Simulation summary

| Formula | Symmetry | Case | Functional | Result | expt. |
|---|---|---|---|---|---|
| orthorhombic LiNa₂N₃O₆(010) surface | Imm2, no. 44 | 5.1 Å slab | PBE+D4 | ionisation energy 5.04 eV | - |
| orthorhombic dimolybdenum carbide (Mo₂C) | Pbcn, no. 60 | - | LDA (VWN) | average DOS within approximately ±0.4 eV of the Fermi level 0.563 states/eV per atom | - |
| cubic argentous oxide(111) surface | - | 8.3 Å slab | PBE+D3(BJ) | ionisation energy 5.03 eV | - |
| hexagonal MoNbS₄ | P6̄m2, no. 187 | neutral Nb-on-Mo antisite defect (Nb_Mo), 24 atoms per supercell, pure elements as reference | PBE+D3(BJ) | E_form -0.56 eV | - |
| ScInAl2O6 | R3 | - | DFT-PBEsol | elastic modulus C33 330.0 GPa; elastic modulus C44 94.15 GPa; highest phonon frequency at q = 0 for the cell used in the calculation 683.6 cm^-1; Poisson's ratio from the Hill-averaged bulk and shear moduli 0.295; speed of sound (longitudinal, polycrystalline) 8.169 km/s; transverse wave speed c_T in a polycrystalline solid 4.407 km/s | - |
| cubic AuAg₃Al₁₂ | Im3̄m, no. 229 | - | DFT-PBE | average DOS within approximately ±0.4 eV of the Fermi level 0.402 states/eV per atom | - |
| orthorhombic Pd₂MoNbSi₂ | Pmn2₁, no. 31 | neutral Pd vacancy defect (Vac_Pd) (site 1 of 2), supercell of 24 atoms | DFT-PBE | average outward relaxation of the first-neighbor shell around the defect -0.138 Å; largest displacement of a host atom 0.229 Å | - |
| orthorhombic Al₂SeS(100) surface | Pmn2₁, no. 31 | 9.4 Å slab | DFT-PBE | electron affinity 4.14 eV | - |
| rhombohedral SnPbSeTe(112̄0) surface | R3m, no. 160 | 8.8 Å slab | DFT-r2SCAN | theoretical electronic band gap 0.96 eV | - |
| wurtzite boron phosphide(101̄0) surface | - | 11.0 Å slab | rSCAN | theoretical smallest valence-to-conduction band gap at the same k-point 1.708 eV | BP (F-43m): smallest direct gap 4.25 eV (film, photo- and electroreflectance) |
| hafnium disulphide (HfS₂) | - | freestanding sheet | DFT-HSE06 | theoretical largest spacing between adjacent energy levels near the Fermi level 1.998 eV; theoretical occupied-unoccupied gap 1.998 eV | - |
| monoclinic AlInO₃ | C2/m, no. 12 | - | MACE-MPA-0 (machine-learned potential) | cell volume per atom 12.2 Å3/atom | - |
| ScInN2 | C2/m | (010) surface, 8.2 Å film | DFT-PBE | electron work function 4.21 eV | - |
| schafarzikite-type zinc antimonite | - | Cd replacing Zn (Cd_Zn), 1 of 4 replaced | DFT-PBE | a-axis length 8.809 Å; unit-cell parameter c 6.144 Å; mean dopant–neighbour distance over the 6 closest atoms 2.298 Å; change in average atomic volume 3.807 % | - |
| hexagonal Bi₃AuGa₂ | P6/mmm, no. 191 | - | PBE+D3(BJ) | average DOS within approximately ±0.2 eV of the Fermi level 0.465 states/eV per atom | - |
| Cu3Al | Pmmn | (100) surface, 4.2 Å film | DFT-PBEsol | surface energy σ 1.51 J/m² | - |